Computed values

crystal, space group, case, theory, remark, result, experiment
Fe, -, "thin film exposing the (0001) face, slab thickness of about 10 Å", r²SCAN, doubtful, average DOS within approximately ±0.2 eV of the Fermi level 1.597 states/eV per atom, -
monoclinic GaAlSb2, No. 6, "substitutional Si impurity at the Ga site (Si_{Ga}) (site 2 of 3), substitution level 1/6", LDA, -, calculated highest occupied to lowest unoccupied eigenvalue gap 0.000 eV, -
CdI2, -, "freestanding sheet, at an in-plane biaxial strain of +2.25%", r²SCAN, -, CBM depth below vacuum 3.77 eV, -
rhombohedral GeS, No. 160, -, LDA, -, V/N 18.7 A^3/atom, GeS (Pnma): volume = 20.54 Å³/atom (diffraction)
In4Se3S, P3m1, "Hg substituting for In (site 3 of 4), 1 in 16", HSEsol, doubtful, total magnetic moment per cell 0.500 μ_B; maximum site-projected spin moment 0.039 μ_B, -
orthorhombic HfSiO4(010) slab, No. 65, 9.8 Å thick, PBE0@PBE, -, IP 8.51 eV, -
trigonal Ge2Sc2Se5, No. 164, "freestanding sheet, layer number N = 1", LDA, -, CBM depth below vacuum 5.18 eV, -
tetragonal Si2CGe, No. 115, "substitutional Ga impurity at the Si site (Ga_{Si}), 6.25% Ga-doped", GGA-PBEsol, -, average DOS within approximately ±0.4 eV of the Fermi level 0.168 states/eV per atom, -